Pb4FeSb6S14 (P21/c) by r2SCAN+D3 -> elastic stiffness constant C33 59.2 GPa, elastic stiffness constant C44 23.7 GPa, elastic stiffness constant C66 12.3 GPa
hcp scandium (P63/mmc) by optB88-vdW -> bulk modulus B_0 57 GPa; vs observed: bulk modulus = 54.6 GPa (hcp)
zinc-blende copper(I) bromide by HSE06+D3 -> ε_∞ 4.30; vs observed: electronic permittivity = 4.08 (zincblende)
Ruddlesden-Popper Sr2TiO4 (I4/mmm) by BLYP (remark: without LO-TO splitting) -> highest Γ-point phonon frequency 524 cm-1; vs observed: highest zone-centre phonon = 578 cm⁻¹ (powder, Raman)